Calculated properties

| formula | space group | system | method | remark | result | lab value |
|---|---|---|---|---|---|---|
| MgZnO2 | R-3m | (11-20) surface, 9.1 Å film | HSE | - | calculated smallest direct gap 2.574 eV | MgZnO2 (alloy, P63mc): band gap = 4.5 eV (film) |
| Zr | - | (0001) film, about 13 Å thick, with Sc for the outermost Zr | GGA-PBEsol | - | density of states within about 0.2 eV of the Fermi level 1.239 states/eV per atom | - |
| CaCdSn4Cu2O8 | I4mm, #107 | - | r2SCAN+D3(BJ) | doubtful: the cell and its end members may not have kept one structure | energy of mixing from CaSn2CuO4 and CdSn2CuO4 in the P4mm structure -0.202 meV/atom | - |
| 4H(b)-tantalum diselenide | - | 2D form, 5 layers | r²SCAN | - | work function 4.79 eV | - |
| GePbCSn | P3m1 | - | r²SCAN | - | density of states within about 0.2 eV of the Fermi level 0.211 states/eV per atom; mean Fermi velocity 3.867 10⁵ m/s | - |
| A15 triniobium aluminide | Pm-3n, #223 | Mg-for-Al substitution, 25% Mg | r²SCAN | - | density of states within about 0.4 eV of the Fermi level 1.204 states/eV per atom | - |
| SiPCl | P1, #1 | Te-for-Cl substitution, 1 in 10 | MACE-MPA-0 (machine-learned potential) | doubtful: it includes the strain energy of another functional's geometry | substitution energy 1.35 eV | - |
| Al2AsPO8 | I-4, #82 | neutral O-site vacancy (site 4 of 4), 24-atom cell, from the pure elements | RPBE | doubtful: it includes the strain energy of another functional's geometry | defect formation energy 2.62 eV | - |
| In3GaN4 | Pm, #6 | Si-for-N substitution (site 4 of 4), 12.5% Si | LDA | - | lattice constant a 5.758 Å; lattice constant b 3.378 Å; lattice constant c 6.216 Å; mean distance from the doped site to its 4 nearest neighbours 2.391 Å; change in volume per atom 7.710 % | - |
| Al6P5As | P3m1, #156 | neutral P-site vacancy (site 2 of 5), 48-atom cell | LDA | doubtful: the moment doesn't fit the electron count, so bands are partly filled on this k-mesh | calculated gap between filled and empty levels 0.000 eV | - |
| Fe2Ni3 | - | (100) film, about 7 Å thick ({211} on the underlying cubic axes), with Pt for the outermost Ni | GGA-PBE | - | density of states within about 0.2 eV of the Fermi level 1.095 states/eV per atom; spin polarisation near the Fermi level -67.47 %; largest spin moment on one atom 2.911 μB | - |
| Cu2MnGaTe4 | I-4, #82 | Sn-for-Ga substitution, 1 in 4 | GGA-PBEsol | - | density of states within about 0.4 eV of the Fermi level 0.285 states/eV per atom; spin polarisation near the Fermi level 60.75 %; net spin moment of the cell 16.99 μB; largest spin moment on one atom 3.842 μB | - |
| InGaSe2 | P63mc, #186 | 2D form, 1 layer | HSE06@PBE | - | calculated smallest direct gap 2.425 eV | - |
| LaYP2O8 | I-4m2, #119 | neutral P-site vacancy (site 2 of 2), 36-atom cell | RPBE | - | net spin moment of the cell 5.001 μB; largest spin moment on one atom 1.127 μB | - |
| MgZnCd2O4 | Cmc21, #36 | - | AM05 | - | hole mass (harmonic mean over directions) 0.509 m_e | - |
| GeHfSiN4 | P21/m, #11 | - | PET-MAD-S 1.6+D3(BJ) (machine-learned potential) | - | volume 12.8 Å³/atom | - |